Calculated properties

DFT (PBE) gives AlB2-type HfB2 (+3% [0001] uniaxial strain) a calculated band gap Eg of 0.00 eV. In experiments on unstrained HfB2 (P6/mmm), the band gap is 0 eV (a metal, no gap). GW (G0W0 from PBE) predicts that GaAlN2 (P3m1, trigonal) (+2% [1-100] uniaxial strain) has a calculated band gap Eg of 3.77 eV. rVV10 predicts that WMo3Te8 (Pmm2, orthorhombic) (+2% (010) biaxial strain, out-of-plane dimension fixed) has a calculated band gap Eg of 0.57 eV. DFT (PBE) predicts that Sr4RhTaO8 (C2/m) (+2.25% shear strain between [100] and [010]) (remark: doubtful: the gap is so narrow that the bands may be crossed or inverted) has a calculated band gap Eg of 0.13 eV. PBE+D3 predicts that bayerite H3AlO3 (P2_1/c, monoclinic) (-2% isotropic strain within the (100) plane) has a calculated band gap Eg of 5.79 eV. HSE06@PBE gives a 2D sheet of Mo2SeS3 (uniaxial ε = -1.6% along the shortest lattice translation) a calculated band gap Eg of 2.27 eV. r2SCAN meta-GGA predicts that LuFe2O4 (R-3m) (no spin) has a calculated band gap Eg of 0.00 eV. In experiments on LuFe2O4 (R-3m), the band gap is 0.5 eV (optical spectroscopy). SCAN predicts that LaZrBr2 (R3m, rhombohedral) (+1% isotropic strain within the (0001) plane) has a calculated band gap Eg of 0.00 eV. PBE+D3(BJ) predicts that WMo3S5Se3 (Cm, monoclinic) (-0.75% isotropic strain within the (100) plane) has a calculated band gap Eg of 0.76 eV. HSE06@PBE gives cubic CsPbBr3 (Pm-3m, cubic) a calculated band gap Eg of 2.39 eV. rev-vdW-DF2 gives YNi5 (P6/mmm, hexagonal) a calculated band gap Eg of 0.00 eV. In the lab, YNi5 (P6/mmm) shows a band gap of 0 eV (Haucke compound, a metal, no gap). GFN1-xTB (tight binding) predicts that GeSi11C2 (R3m, rhombohedral) (-1.2% isotropic strain within the (0001) plane) has a calculated band gap Eg of 0.00 eV. HSE06@PBE gives ZnCdIn4Se8 (C2, monoclinic) a calculated band gap Eg of 1.63 eV. GW (G0W0 from PBE) predicts that Al2SeS (P-3m1, trigonal) has a calculated band gap Eg of 2.12 eV. DFT (PBEsol) gives GeC (P3m1) (-4.5% biaxial strain in the (0001) plane) a calculated band gap Eg of 1.45 eV. DFT (PBE) predicts that HfGeSi2O8 (Pmm2, orthorhombic) has a calculated band gap Eg of 3.16 eV. DFT-LDA gives CaNi2 (Fd-3m, cubic) (using the CaPd2 cell parameters) a calculated band gap Eg of 0.00 eV. HSE06@PBE predicts that AlBAs2 (I2_12_12_1, orthorhombic) (-2% [001] uniaxial strain) has a calculated band gap Eg of 1.33 eV. DFT (PBEsol) predicts that B4PN3 (P-43m) has a calculated band gap Eg of 1.50 eV. HSE06@PBE gives As4S4TeSe (Imm2, orthorhombic) (uniaxial ε_[100] = +3%, ε⊥ = 0) a calculated band gap Eg of 2.08 eV. rVV10 predicts that AlB3N2As2 (Pmm2, orthorhombic) has a calculated band gap Eg of 0.23 eV. HSE06 hybrid DFT predicts that alpha-Si3N4 (-2.25% (0001) biaxial strain, out-of-plane dimension fixed) has a calculated band gap Eg of 6.41 eV. In the lab, unstrained Si3N4 (P31c) shows an optical gap of 5.6 eV (powder, diffuse reflectance edge). DFT (PBE) gives HfNb3O8 (Immm, orthorhombic) (under an applied pressure of 12 GPa) a calculated band gap Eg of 0.00 eV. rev-vdW-DF2 predicts that Ge3Ga2Te6 (R3m, rhombohedral) (-1% isotropic strain within the (0001) plane) has a calculated band gap Eg of 0.00 eV. HSE06@PBE predicts that In5Cl9 (R-3c, rhombohedral) (under an applied pressure of 6 GPa) has a calculated band gap Eg of 2.92 eV. HSE06 hybrid DFT gives TaNb2PO10 (Pm, monoclinic) (using the TaNb2VO10 cell parameters) a calculated band gap Eg of 2.52 eV. DFT-LDA predicts that Li2CdSiSe4 (I-4) (+2.4% biaxial strain in the (001) plane) has a calculated band gap Eg of 2.25 eV. HSE06 hybrid DFT gives KSbCrO3 (Imm2) a calculated band gap Eg of 0.00 eV. DFT (PBE) gives GeZrO3 (Amm2, orthorhombic) (under an applied pressure of 1.5 GPa) a calculated band gap Eg of 2.49 eV. DFT-LDA gives ScP (Fm-3m) (at 16 GPa) a calculated band gap Eg of 0.00 eV. Experiment gives ScP (Fm-3m) at ambient pressure a band gap of 1.1 eV. DFT (PBE) gives Li6Hf2O7 (C2/c, monoclinic) (-1.2% [100] uniaxial strain) a calculated band gap Eg of 4.50 eV. GLLB-SC predicts that K2PtC2 (P-3m1, trigonal) has a calculated band gap Eg of 2.45 eV.